Calculated properties

| formula | space group | case | experiment | functional | result |
|---|---|---|---|---|---|
| Zn3CdO4 | Pm-3m | - | - | DFT (PBE) | average volume per atom 11.2 Å3/atom |
| Cd4 S1 Se3 | P-43m | - | - | DFT (PBEsol) | ρ 5.456 g/cm³; average distance from each atom to its closest neighbor 2.577 angstrom; lattice constant a 6.025 angstrom; mean Se–neighbor distance (4 nearest neighbors) 2.631 angstrom; mean S–neighbor distance (4 nearest neighbors) 2.545 angstrom |
| As2 Ni2 Sr1(1 0 1) surface | I4/mmm | 3.9 Å thin film | - | rVV10 | ionisation energy 4.75 eV |
| rucklidgeite (PbBi2Te4) | R-3m | free-standing 2D crystal, 1L | - | r2SCAN+rVV10 | average distance from each atom to its closest neighbor 3.124 angstrom; height difference Δz between the highest and lowest atoms 11.34 angstrom; lattice constant a 4.423 angstrom |
| HfTiSi8C10 | Cm | - | - | revPBE | calculated E_gap 1.04 eV |
| Br3 Cl1 Li4 | Pm-3m | O-for-Br substitution (OBr), 1/12 substitution | - | DFT (PBE) | substitution energy 1.73 eV |
| Ba1 Ca1 F4(11-20) surface | R-3m | 8.3 Å thin film | - | PBE0@PBE | E_vac − E_CBM 0.46 eV |
| C15 TaV2 | - | neutral vacant vanadium site (Va_V), 24-atom simulation cell, Ta-rich chemical potentials | - | PET-OMat-S (machine-learned potential) | defect formation enthalpy ΔHf 2.63 eV |
| paraguanajuatite (dibismuth triselenide) | - | - | volume = 28.38 Å³/atom (diffraction) | SevenNet-l3i5+D3(BJ) (machine-learned potential) | average volume per atom 28.3 Å3/atom |
| SrHBr (strontium hydride bromide) | P4/nmm | S-for-Br substitution (SBr), 1/16 substitution | - | DFT (PBE) | substitution energy 2.33 eV |
| C1 Hf1 Mo1 N1(11-20) surface | P3m1 | 9.0 Å thin film | - | DFT (PBE) | surface energy 2.54 J m-2 |
| Ga8 La1 Na1(0 1 0) surface | C2/m | 6.6 Å thin film | - | PET-OMAD-S (machine-learned potential) | surface energy 0.68 J m-2 |